DFT results

Formula; Space group; System; Functional; Remark; Result; expt.
In2SeS; R3m; -; PBEsol+D3(BJ); -; atomic volume 25.8 Å^3/atom; -
B3 ZnO; -; +4.5% isotropic strain within the (111) plane; PBE+D3; -; "ΔE vs. the undeformed cell 34.08 meV/atom; direction-averaged in-plane stress σ_ip (positive for tension) 9.632 GPa"; -
Cd1 Cl2; R-3m; -; HSE06@PBE; -; computed E_gap 4.71 eV; band gap = 6.4 eV (single crystal, near-normal-incidence reflectance)
Cu3Au-type Pt3In; -; -; PET-OMAD-S (machine-learned potential); -; "Voigt–Reuss–Hill shear modulus 61.13 GPa; Hill-averaged Young's modulus 166.7 GPa; elastic constant C11 256.9 GPa; elastic constant C12 175.9 GPa; elastic constant C44 80.58 GPa; ν_H 0.363"; -
Mo2 Ta1 Ti1; P4mm; -; EAM (force field); -; atomic volume 16.5 Å^3/atom; -
ScAlAs2; P-4m2; -; PET-MAD-S 1.6 (machine-learned potential); -; enthalpy of formation -0.79 eV/atom; -
bcc Ta; -; +0.75% isotropic strain within the (001) plane; PET-MAD-S 1.6 (machine-learned potential); -; "ΔE vs. the undeformed cell 0.793 meV/atom; direction-averaged in-plane stress σ_ip (positive for tension) 0.884 GPa"; -
theta-Al2Cu; -; -; DFT (PBEsol); -; atomic volume 14.5 Å^3/atom; volume = 14.96 Å³/atom (diffraction)
Al1 Nb1 Ru2; P4/mmm; -; DFT (PBEsol); without LO-TO splitting; highest Γ-point phonon frequency 374 cm^-1; -
CsNa3F4; Pm-3m; -; DFT (PBE); -; B_0 31 GPa; -
As1 Ca2 Cl1; R-3m; -; PBEsol+D3; without LO-TO splitting; highest Γ-point phonon frequency 248 cm^-1; -
C2 Ta1 V1; P-3m1; in the MoVC2 lattice; DFT (PBEsol); -; "electronic DOS in a window of about ±0.2 eV centered on the Fermi energy 0.657 states/eV per atom; Fermi velocity averaged over the Fermi surface 3.513 10⁵ m/s; Drude ħω_p (rms average over x, y and z) 5.201 eV; Drude plasma frequency for light polarized in the basal plane 5.415 eV; intraband plasma frequency ω_p (E ∥ c) 4.745 eV; orientationally averaged ρλ figure of merit 7.509 10⁻¹⁶ Ω m²"; -
SiGe; P-6m2; -2.4% biaxial strain in the (10-10) plane; BLYP; -; atomic volume 22.6 Å^3/atom; -
half-Heusler LiMgN; -; -; DFT-LDA; -; "Voigt–Reuss–Hill shear modulus 92.76 GPa; Hill-averaged Young's modulus 218.6 GPa; elastic constant C11 287.8 GPa; elastic constant C12 25.99 GPa; elastic constant C44 73.46 GPa"; -
zinc-blende BAs; -; +3% biaxial (001) strain at constant perpendicular cell length; PBE+D4; -; CBM effective mass 0.30 mₑ; -
gamma-TiCu; P4/nmm; -; PET-OMAD-S (machine-learned potential); -; enthalpy of formation -0.16 eV/atom; formation enthalpy = -19.2 kJ/mol (powder, high-temperature calorimetry)